{"compound": "UK2O4", "space_group": "I4/mmm", "method": "r2SCAN meta-GGA", "shear modulus [GPa]": 30.7, "Young's modulus [GPa]": 79.8, "Poisson's ratio ν": 0.30, "mass density [g cm⁻³]": 5.08, "hydrostatic bulk modulus [GPa]": 64.6, "AU": 2.0}
{"compound": "α-Bi2Mg3", "method": "r2SCAN+rVV10", "shear modulus [GPa]": 18.4, "Young's modulus [GPa]": 48.2, "Poisson's ratio ν": 0.31, "mass density [g cm⁻³]": 5.91, "hydrostatic bulk modulus [GPa]": 42.3, "AU": 0.79, "experiment": "shear modulus 13.4 GPa (resonant ultrasound spectroscopy), Young's modulus 36 GPa (by resonant ultrasound spectroscopy), density 5.945 g/cm³ (298 K), bulk modulus 37 GPa (trigonal CaAl2Si2-type, 300 K, equation of state fit to powder XRD)"}
{"compound": "SnIn2S", "space_group": "I-42d", "method": "r2SCAN+rVV10", "shear modulus [GPa]": 17.4, "Young's modulus [GPa]": 46.4, "Poisson's ratio ν": 0.33, "mass density [g cm⁻³]": 5.17, "hydrostatic bulk modulus [GPa]": 45.9, "AU": 1.3}
{"compound": "GaPd3Mn", "space_group": "C2/c", "method": "r2SCAN meta-GGA", "shear modulus [GPa]": 41.8, "Young's modulus [GPa]": 115, "Poisson's ratio ν": 0.38, "mass density [g cm⁻³]": 10, "hydrostatic bulk modulus [GPa]": 155, "AU": 4.8}